Benchmark for CaCoP2O7 (P-1)

Volume: calculated: r2SCAN+U 11.32 Å³/atom; PBE+U 12.28 Å³/atom | expt.: 11.65 Å³/atom (diffraction)